First-principles data

crystal & symmetry & case & theory & volume [Å^3/atom] & experiment \\
\hline
LaSbS & P4/nmm & NM calculation & r2SCAN+rVV10 & 26.3 & - \\
Cu$_{4}$BaAs$_{2}$ & R$\bar{3}$m & - & DFT (r2SCAN) & 17.8 & volume = 18.09 Å³/atom (diffraction) \\